Computed values

Al3NP2 (#156) by PET-OMat-S (machine-learned potential) -> V/N 17 Å3/atom
CoCeSi (#129) by PBEsol -> V/N 17 Å3/atom
PbPtBa (#187) by PBE (remark: without LO-TO splitting) -> highest-frequency Γ mode without LO–TO splitting 123 cm^-1
CuBS2 (I-42d) by PBEsol -> calculated Eg (direct) 1.648 eV [observed: optical gap 3.61 eV (at an unstated temperature, by diffuse reflectance, on a powder)]